Computed values

compound  symmetry  system  functional  remark  result  measured
CsVP₂S₇  C2  -  r2SCAN  -  highest spin moment of any atom 1.856 μB  -
barium tin telluride Ba₂SnTe₃  P-3m1  neutral tellurium vacancy (V_Te) (next to 6 Ba), 24-atom cell, from the pure elements  r2SCAN  -  formation energy E_f 4.54 eV  -
zirconium niobium nitride ZrNb₂N  P4/nmm  (100)-oriented surface, 6.6 Å film  r2SCAN  -  E_vac − E_F 3.45 eV  -
Ca₂ZnNSb  P4/mmm  -  PBEsol  -  cell parameter a 4.947 angstrom; lattice parameter c 4.000 angstrom; density 4.772 g cm⁻³; ⟨d_NN⟩ 2.425 angstrom; average distance between Sb and its 12 nearest neighbours 3.287 angstrom  -
intermetallic Ti₂WNi  Fm-3m  zirconium substituting for titanium (Zr_Ti), 1 in 16  r2SCAN  -  density of electronic states g(E) within roughly 0.4 eV on either side of the Fermi level 0.626 states/eV per atom  -
Cr3N2  R-3c  neutral Cr vacancy, 40-atom cell  r2SCAN  doubtful: the run may have ended in a false, metastable or unconverged electronic or spin state  spin polarisation of the electronic states near the Fermi level 44.60 %; total spin moment m_s of the cell 19.95 μB  -
TaOI₂  C2/m  two-dimensional (2D) nanosheet, 1 layer  rVV10  -  calculated energy gap 0.94 eV  -
molybdenum aluminum carbide Mo₃Al₂C  P4₁32  zinc substituting for aluminum (Zn_Al), 1 in 16  r2SCAN  doubtful: the cells may differ in a second way, such as a distortion that only some of them made, so their differences needn't come from the stated change  ΔE_sub 0.10 eV  -
LaAuS2  C2/m  (010) surface, 11.5 Å film  PBEsol  -  IP 5.01 eV  -
(001)-oriented intermetallic Ta₂NbMo₈ surface  C2/m  20.5 Å film  r²SCAN+SOC  doubtful: it includes the strain energy of another functional's geometry  γ_surf 3.48 J/m^2  -
nickel silicide NiSi₂  -  (311)-oriented film, about 15 Å thick, with Ge for the outermost Si  HSE06  -  calculated energy gap 0.00 eV  -
silver indium selenide AgInSe₂  P2₁  -  PBEsol  -  volume per atom 27.4 Å³/atom  AgInSe2 (I-42d): volume = 27.00 Å³/atom (diffraction)